* tetragonal NiZnF<sub>6</sub> [P4<sub>2</sub>nm]: HSE06 calculated band gap E<sub>g</sub> 3.6 eV
* tetragonal thallium gallium sulfide [I4/mcm]: HSE06 calculated band gap E<sub>g</sub> 1.2 eV; vs experiment: TlGaS2 (C2/c): band gap 2.45 eV (direct)
* monoclinic aluminium telluride [Cc]: r²SCAN+rVV10 calculated band gap E<sub>g</sub> 1.7 eV; vs experiment: Al2Te3 (phase not stated): band gap 2.5 eV
* orthorhombic CdBrCl [Pna2<sub>1</sub>]: r²SCAN+rVV10 calculated band gap E<sub>g</sub> 2.6 eV
* Sm2Cu3Sn6 [I4mm]: r2SCAN (remark: 4f levels left out) calculated band gap E<sub>g</sub> 0.0 eV
* CuGaI2 [P-3m1]: HSE06+D3 calculated band gap E<sub>g</sub> 2.0 eV
* tetragonal BiZrY [P4/nmm]: PBE calculated band gap E<sub>g</sub> 0.0 eV
* orthorhombic yttrium oxide chloride [Pmmn]: r²SCAN+D4 calculated band gap E<sub>g</sub> 5.6 eV
* rhombohedral ZrAcN<sub>2</sub> [R-3m]: r2SCAN calculated band gap E<sub>g</sub> 0.0 eV
* In(OH)3 [Cc]: r2SCAN calculated band gap E<sub>g</sub> 3.6 eV; vs experiment: In(OH)3 (cubic, Im-3): band gap 4.99 eV (powder, UV-vis diffuse reflectance)
* SrCaZn2F8 [I-4]: r²SCAN+rVV10 calculated band gap E<sub>g</sub> 5.8 eV
* tetragonal ScBaSi [P4/nmm]: r²SCAN+rVV10 calculated band gap E<sub>g</sub> 0.0 eV
* Pb2ScNbO6 [R3]: HSE06 calculated band gap E<sub>g</sub> 3.9 eV; vs experiment: Pb2ScNbO6 (alloy, Pm-3m): band gap 3.2 eV (optical absorption edge)
* hexagonal Os<sub>3</sub>ReB<sub>4</sub> [P-6m2]: r2SCAN calculated band gap E<sub>g</sub> 0.0 eV
* magnesium aluminum oxide spinel [Fd-3m]: evGW0 calculated band gap E<sub>g</sub> 9.1 eV
* orthorhombic Pr<sub>4</sub>O<sub>4</sub>Se<sub>3</sub> [Amm2]: r2SCAN (remark: 4f levels left out) calculated band gap E<sub>g</sub> 1.8 eV; vs experiment: optical gap 1.9 eV (roughly, at an unstated temperature, by diffuse reflectance)
* monoclinic monocalcium gallate [P2<sub>1</sub>/m]: HSE06 calculated band gap E<sub>g</sub> 5.1 eV
* K6CuBiO2 [C2/m]: HSE06 calculated band gap E<sub>g</sub> 1.2 eV
* cubic Nb<sub>3</sub>MgO<sub>3</sub> [Pm-3m]: r2SCAN calculated band gap E<sub>g</sub> 0.0 eV
* triclinic SnAgF<sub>7</sub> [P-1]: HSE06 calculated band gap E<sub>g</sub> 3.1 eV
* tetragonal Hg<sub>2</sub>GeS<sub>4</sub> [I-4]: HSE06 calculated band gap E<sub>g</sub> 2.0 eV
* trigonal GaBePTe [P3m1]: r²SCAN+rVV10 calculated band gap E<sub>g</sub> 1.5 eV
* orthorhombic Pd<sub>3</sub>Rb<sub>2</sub>S<sub>4</sub> [Fmmm]: HSE06 calculated band gap E<sub>g</sub> 2.2 eV
* orthorhombic CuMg<sub>2</sub> [Fddd]: r2SCAN calculated band gap E<sub>g</sub> 0.0 eV; vs experiment: band gap 0 eV (metallic, no gap)